Computed values

At the DFT-HSE06 level, tetragonal Hf4CuZn (P4/mmm) shows a lowest zone-centre optic mode frequency (negative when imaginary) of 63.63 cm⁻¹.
At the DFT-r2SCAN level, monoclinic CaGaAlSe2S2 (P2_1) (biaxial ε_∥ = +0.8%, (010) plane) shows a calculated minimum direct energy gap of 1.789 eV.
At the PBEsol+SOC level, KFe2IO6 (R3) shows a largest local spin magnetic moment μ_spin of 3.637 μ_B and a maximum on-site orbital magnetic moment (absolute value) of 0.022 μ_B.
According to MACE-MPA-0+D3(BJ) (machine-learned potential), rhombohedral C5N4 (R3c) (at p = 1.5 GPa) has a lowest zone-centre optic mode frequency (negative when imaginary) of -29.92 cm⁻¹.
According to mBEEF, cubic MgGa3 (Pm-3m) has a DOS within ~0.2 eV of E_F of 0.344 states/eV per atom.
At the DFT-PBEsol level, tetragonal Zn4SSe2Te (I-4) shows an E_form of -0.62 eV atom⁻¹.
At the GLLB-SC level, rhombohedral Zr3Si3N8 (R-3m) shows a direction-averaged hole mass m_h (harmonic mean) of 0.673 m_e.
According to DFT (LDA), orthorhombic SrLaAgSe3 (Cmcm) has a direction-averaged hole mass m_h (harmonic mean) of 0.474 m_e.
According to PBEsol+DMFT, cubic ZrCoZnIn (F-43m) has a long-time d-shell moment in the paramagnet (maximum over sites) of 0.286 μ_B and a largest instantaneous d-shell magnetic moment of 1.448 μ_B.
At the optPBE-vdW level, tetragonal Y4Sc (I4/m) shows a mean atomic volume of 30.6 Å³/atom.
At the DFT-HSE06 level, rhombohedral Al4BP5 (R3m) (remark: doubtful) shows an electron band mass of 0.23 m_e.
At the MACE-MPA-0 (machine-learned potential) level, orthorhombic Ti2N (Cmcm) shows a Voigt–Reuss–Hill shear modulus of 85.18 GPa, a VRH Young's modulus of 220.3 GPa, a polycrystalline Poisson's ratio ν (Hill average) of 0.293, an aggregate compressional wave velocity V_P of 7.694 km s⁻¹, a v_t (polycrystal) of 4.162 km s⁻¹ and a Debye temperature (elastic) of 598.2 K.
At the PET-OMat-S (machine-learned potential) level, rhombohedral RbICl2 (R-3m) shows a second-order elastic constant C44 of 3.96 GPa, a polycrystalline Poisson's ratio ν (Hill average) of 0.421, an aggregate compressional wave velocity V_P of 1.880 km s⁻¹, a v_t (polycrystal) of 0.693 km s⁻¹ and a Debye temperature (elastic) of 70.67 K.
At the DFT-PBEsol level, tetragonal HfTi2Pt4P4 (I-42m) (remark: doubtful) shows a low-frequency dielectric constant of 21.2.
According to DFT-HSE06, tetragonal Ba2Al (I4/mmm) has a second-order elastic constant C13 of 7.89 GPa, a second-order elastic constant C33 of 15.86 GPa, a second-order elastic constant C44 of 8.92 GPa, a polycrystalline Poisson's ratio ν (Hill average) of 0.206, an aggregate compressional wave velocity V_P of 2.755 km s⁻¹ and a v_t (polycrystal) of 1.677 km s⁻¹.
According to optB88-vdW, La3YAl4S12 (Pm) has a calculated E_g of 2.16 eV.
According to LAK, monoclinic Be2Sn2P3Sb (C2) has a direction-averaged hole mass m_h (harmonic mean) of 0.204 m_e.
At the DFT-HSE06 level, rhombohedral InGa4Al3As8 (R3m) shows a mean atomic volume of 23.6 Å³/atom.
At the r²SCAN+D3(BJ) level, rhombohedral MgZrO3 (R-3c) shows a lowest zone-centre optic mode frequency (negative when imaginary) of -207.6 cm⁻¹, an average electronic part of the relative permittivity of 4.075, a directionally averaged long-wavelength refractive index of 2.019 and a linear birefringence (e-ray index minus o-ray index) of 0.026.
According to PET-MAD-S 1.6 (machine-learned potential), trigonal Ga2AlN3 (P3m1) (-1.5% [0001] uniaxial strain) has a mean atomic volume of 11.0 Å³/atom.
According to r²SCAN+rVV10, wurtzite BN has an E_form of -1.37 eV atom⁻¹. Experiment gives it a formation enthalpy of -262 kJ/mol, or -1.36 eV/atom (w-BN (wurtzitic), 298 K, derived from measured w-BN to h-BN transformation enthalpy, differential scanning calorimetry).
According to DFT-r2SCAN, monoclinic Cu2CdGeSe3Te (Cm) (+1% [010] uniaxial strain) has a mean atomic volume of 24.5 Å³/atom.
According to DFT-PBEsol, KMgPCl6 (P312) (+1.2% biaxial strain in the (10-10) plane) has a low-frequency dielectric constant of 18.0.
According to SCAN, trigonal VWSe2Te2 (P3m1) has a largest local spin magnetic moment μ_spin of 1.174 μ_B.
According to DFT-PBEsol, CdZn5S4Se2 (P3m1) has a mean atomic volume of 21.1 Å³/atom.
According to PET-MAD-S 1.6 (machine-learned potential), orthorhombic V2CuGa (Pmmm) has a Voigt–Reuss–Hill shear modulus of 60.10 GPa, a VRH Young's modulus of 161.4 GPa, a polycrystalline Poisson's ratio ν (Hill average) of 0.343, an aggregate compressional wave velocity V_P of 5.772 km s⁻¹, a v_t (polycrystal) of 2.825 km s⁻¹ and a Debye temperature (elastic) of 402.1 K.
According to DFT-r2SCAN, orthorhombic VS (Pnma) (biaxial ε_∥ = -0.5%, (001) plane) (remark: without LO-TO splitting) has a top zone-centre optical mode of 408 cm⁻¹.
At the DFT-r2SCAN level, tetragonal ScSi2NbO8 (I-4m2) shows a second-order elastic constant C13 of 155.9 GPa, a second-order elastic constant C33 of 492.1 GPa, a second-order elastic constant C44 of 113.5 GPa, a polycrystalline Poisson's ratio ν (Hill average) of 0.290, an aggregate compressional wave velocity V_P of 9.467 km s⁻¹ and a v_t (polycrystal) of 5.149 km s⁻¹.
At the DFT-PBEsol level, rhombohedral LiSnAs (R-3m) (biaxial ε_∥ = -3%, (10-10) plane) shows a mean atomic volume of 20.9 Å³/atom.
At the DFT-r2SCAN level, trigonal In2Al2PAs3 (P3m1) shows a lowest zone-centre optic mode frequency (negative when imaginary) of 43.33 cm⁻¹.
At the DFT-HSE06 level, tetragonal CaTi2Pt2 (I4/mmm) shows a DOS within ~0.2 eV of E_F of 0.420 states/eV per atom, a Voigt–Reuss–Hill shear modulus of 45.30 GPa, a VRH Young's modulus of 121.2 GPa, a second-order elastic constant C11 of 193.7 GPa, a second-order elastic constant C12 of 88.66 GPa and a second-order elastic constant C13 of 96.98 GPa.
According to PET-OMat-S+D3(BJ) (machine-learned potential), rhombohedral InTe (R-3m) has a mean atomic volume of 35.4 Å³/atom. In experiments on InTe (Fm-3m), the volume is 29.22 Å³/atom (diffraction).